CuC4N2H4Cl2 in C2/m, #12 was studied in r2SCAN+D3(BJ), where its theoretical band-gap energy equals 1.1 eV.
Within HSE06, TaRhIrAl in Pmmm, #47 is found to have a theoretical band-gap energy of 0.0 eV.
Lu10PN in P2/m, #10 was studied in HSE06, where its theoretical band-gap energy equals 0.0 eV.
PbO2 (plumbic oxide) in C2/m, #12 (+1% uniaxial strain along [010]) was studied in r2SCAN (remark: doubtful: the gap is so narrow that the bands may be crossed or inverted), where its theoretical band-gap energy equals 0.0 eV. In experiments on unstrained PbO2 (β, P42/mnm), the optical gap is 1.7 eV.
Within HSE06, SrO2 (strontium dioxide) in Cmcm, #63 is found to have a theoretical band-gap energy of 4.4 eV.
Within HSE06, YPt2Pd in Cmmm, #65 is found to have a theoretical band-gap energy of 0.0 eV.
Li2CdSiSe2STe in Cm (+2.4% biaxial strain in the (001) plane, other dimensions held) was studied in DD-r2SCANH, where its theoretical band-gap energy equals 2.8 eV.
GaB4As4Sb in Imm2, #44 was studied in optPBE-vdW, where its theoretical band-gap energy equals 0.3 eV.
Ba2IrZnO6 in Fm-3m, #225 (at 12 GPa) was studied in MS-B86bl (remark: not the ground state), where its theoretical band-gap energy equals 0.0 eV.
Within GW (G0W0 from r2SCAN), SrCu2SiSSe3 in P1, #1 is found to have a theoretical band-gap energy of 2.0 eV.
Within PBEsol+SOC, Ti3RePt2 in P4/mmm, #123 is found to have a theoretical band-gap energy of 0.0 eV.
Within HSE06, MgZn3O4 in Cmcm is found to have a theoretical band-gap energy of 3.2 eV. Experiment gives MgZn3O4 (alloy, P63mc) a band gap of 3.83 eV (film, optical absorption).
zinc metasilicate ilmenite (at 2.5 GPa) was studied in r2SCAN, where its theoretical band-gap energy equals 4.8 eV.
RbPdO6Br in P312, #149 was studied in mBEEF, where its theoretical band-gap energy equals 1.9 eV.
La2SeO5 in Aem2, #39 (at 2 GPa) was studied in r2SCAN, where its theoretical band-gap energy equals 3.8 eV.
Within HSE06, CsKLi2ZrSe4 in P2 (-3% uniaxial strain along [100], other dimensions held) is found to have a theoretical band-gap energy of 3.3 eV.
MgSnN2 in I-42d was studied in HSE06, where its theoretical band-gap energy equals 2.2 eV. Experimentally, MgSnN2 (alloy, Fm-3m) has a band gap of 2.3 eV.
Within GLLB-SC, GaSn3C3N in Pm is found to have a theoretical band-gap energy of 1.0 eV.
SrAlInSnO6 in R3 was studied in mBJ, where its theoretical band-gap energy equals 4.0 eV.
BSF in R3m, #160 was studied in ωB97X, where its theoretical band-gap energy equals 10.0 eV.
CsH2SI in Pmma, #51 (on the lattice of RbH2SI) was studied in r2SCAN+SOC, where its theoretical band-gap energy equals 4.2 eV.
Hf3As4 in I-43d, #220 was studied in HSE06, where its theoretical band-gap energy equals 0.0 eV.
Hf2TiC3 in I4/mmm, #139 (on the lattice of Hf2ZrC3) was studied in HSE06, where its theoretical band-gap energy equals 0.0 eV.
Within LDA, MgO (magnesium monoxide) in P3m1, #156 is found to have a theoretical band-gap energy of 3.3 eV. When MgO (magnesia, Fm-3m) is measured, the band gap is 7.8 eV.